According to PBE+D3(BJ), α-quartz SiO2 in P3_221 has a computed smallest direct gap of 5.977 eV. As measured, SiO2 (P42/mnm) has an optical gap of 8.75 eV (single crystal, 290 K, optical absorption threshold). According to PBE, PtIr6Fe in P4/mmm has a lattice constant a of 3.866 Å, a lattice constant c of 7.677 Å, a density of 20.32 g/cm³ and a mean distance to the nearest neighbour of 2.697 Å. According to PBE, HfZrNb2O8 in Pm has a density of 6.451 g/cm³, a mean distance to the nearest neighbour of 2.056 Å, a lattice constant a of 4.906 Å, a lattice constant b of 3.131 Å, a lattice constant c of 9.777 Å and a β of the conventional cell of 90.05 °. According to PBEsol, Mg2Ca in P6_3/mmc has a volume of 28 Å³ per atom. Measurements on it find a volume of 28.62 Å³/atom (diffraction). According to PBE+D3(BJ), Te2As2S in C2/m (-1.2% biaxial strain in the (100) plane) has a lattice constant a of 13.42 Å, a lattice constant b of 3.820 Å, a lattice constant c of 9.517 Å, a density of 5.989 g/cm³, a mean distance to the nearest neighbour of 2.618 Å and a shortest distance from Te to its first shell of neighbours of 2.711 Å. According to PBE, LuH3O3 in P6_3 ((11-20) plane strained biaxially by +3%, remaining dimensions unchanged) (remark: doubtful: a control may not isolate what it is meant to, or may not be quite as described) has a hole mass (harmonic mean over directions) of 1.049 m_e. At the HSE06@PBE level, an isolated sheet of PtSnSe2S2 shows an electron affinity of 4.4 eV. At the PBE level, 1T-PtSe2 in P-3m1 (+2.4% uniaxial strain along [1-100]) shows a density of states within about 0.2 eV of the Fermi level of 0.233 states/eV per atom. At the PBE+D3 level, BiNaS2 in R-3m (at 1.5 GPa) shows a computed band gap of 1.4 eV. Experiment gives BiNaS2 (alloy, Fm-3m) a band gap of 1.4 eV (nanostructure, optical absorption). According to EAM (force field), CuAgAl2 in P-6m2 (remark: doubtful: it relaxed to a cell whose proportions differ from the given one's by over 8%) has a bulk modulus of 106 GPa. At the PBE+D3(BJ) level, 1T-TaSe2 in P-3m1 (at the lattice parameters of HfSe2) shows an elastic constant C13 of 2.48 GPa, an elastic constant C33 of 28.46 GPa, an elastic constant C44 of 15.61 GPa and a Poisson's ratio (Hill average) of 0.105. At the PBE level, ordered Hf1.5Zr1.5N2 in C2/m (+3% [001] uniaxial strain, lateral dimensions fixed) shows a density of states within about 0.2 eV of the Fermi level of 0.417 states/eV per atom, an energy relative to the unstrained cell of 13.85 meV/atom and a uniaxial stress, positive in tension of 10.21 GPa. According to PBEsol, alpha-quartz-type AlPO4 has a lowest optical phonon at the zone centre (negative if imaginary) of 44.07 cm⁻¹, a mean electronic relative permittivity of 2.408, a long-wavelength refractive index (mean over directions) of 1.552 and a birefringence (extraordinary less ordinary index) of 0.010. Experimentally, AlPO4 (P3121) has an electronic permittivity of 2.35 (along c, optical value quoted from Weber's handbook) and a refractive index of 1.529 (berlinite, hexagonal, at 589 nm). According to PBE, La2SSe2 in P-6m2 (-1.2% isotropic strain within the (10-10) plane) has a lattice constant c of 9.324 Å, a density of 4.477 g/cm³, a mean distance to the nearest neighbour of 2.905 Å, a shortest distance from S to its first shell of neighbours of 2.676 Å, a longest distance from S to its first shell of neighbours of 2.679 Å and a strain normal to the (10-10) plane of 1.241 %. According to PET-OMat-S+D3(BJ) (machine-learned potential), W3MoS4Se4 in P3m1 (-3% biaxial strain in the (0001) plane) has a volume of 18 Å³ per atom. At the PBEsol level, V2SrBaO6 in Fm-3m shows a volume of 12 Å³ per atom.